Simulation summary

B3LYP run on TiSr2GeO6 (Fm-3m) finished: computed Eg^dir = 4.734 eV
HSE06@PBE run on SnCa3I8 (P3m1), +1% biaxial (0001) strain at constant perpendicular cell length finished: computed Eg^dir = 2.844 eV
GW (G₀W₀@PBE) run on Zn2SeTe (P3m1) finished: computed Eg^dir = 0.990 eV; vs experiment: ZnSe0.5Te0.5 (alloy, F-43m): band gap 2.12 eV
DFT (LDA) run on GaP (R-3m) finished: computed Eg^dir = 1.008 eV; vs experiment: GaP (F-43m): smallest direct gap 2.78 eV (E0 end point of the alloy series)
HSE06@PBE run on cristobalite-type boron arsenate, +3% biaxial (110) strain at constant perpendicular cell length finished: computed Eg^dir = 6.752 eV
DFT-r2SCAN run on SnZn2GeO6 (R3), +3% biaxial (0001) strain at constant perpendicular cell length finished: computed Eg^dir = 1.702 eV
HSE06@PBE run on AlGa2PAs2 (P3m1), (0001) plane strained biaxially by -1% finished: computed Eg^dir = 1.649 eV
HSE06@PBE run on P2O5 (phosphorus pentoxide) (Fdd2) finished: computed Eg^dir = 7.847 eV
DFT-PBE run on ZnSiO3 (R32), +2% biaxial strain in the (0001) plane, other dimensions held finished: computed Eg^dir = 3.020 eV
DFT-PBEsol run on ZnCd2S2Se (Imm2) finished: computed Eg^dir = 1.029 eV
DFT-PBE run on Sn2HfGeSi2N8 (Pm) finished: computed Eg^dir = 1.699 eV
PBEsol+D3 run on Sn5MgO6 (P4mm), at 2 GPa (remark: doubtful: the gap is so narrow that the bands may be crossed or inverted) finished: computed Eg^dir = 1.328 eV